Calculated properties

With DFT-PBEsol, we obtain for cubic InNi4Gd (space group F-43m) (remark: without LO-TO splitting) a top optical phonon of 299 cm-1.
Calculations on tetragonal HfCl4 (hafnium(IV) chloride) (space group I-42m) with rVV10 (remark: without LO-TO splitting) yield a top optical phonon of 368 cm-1.
Calculations on CaRu2Ge2 (space group I4/mmm) with MACE-MPA-0 (machine-learned potential) (remark: without LO-TO splitting) yield a top optical phonon of 249 cm-1.
With MACE-MPA-0 (machine-learned potential), we obtain for CeSH (space group P63/mmc) (remark: without LO-TO splitting) a top optical phonon of 1117 cm-1.
Calculations on tetragonal HgCdSe2 (space group P4/mmm) with HSEsol (remark: without LO-TO splitting) yield a top optical phonon of 162 cm-1.
Calculations on trigonal OsNb2 (space group P-3m1) with DFT-r2SCAN (remark: without LO-TO splitting) yield a top optical phonon of 251 cm-1.
Calculations on trigonal Ge2O (space group P-3m1) with SevenNet-l3i5 (machine-learned potential) (remark: doubtful: it relaxed to a cell whose proportions differ from the given one's by over 8%; without LO-TO splitting) yield a top optical phonon of 313 cm-1.
As measured, unstrained HgSe (F-43m) has a highest zone-centre phonon of 133 cm⁻¹ (90 K, Raman scattering). With Stillinger-Weber (force field), we obtain for tiemannite (mercury(II) selenide) (biaxial ε∥ = +1%, (110) plane) (remark: without LO-TO splitting) a top optical phonon of 215 cm-1.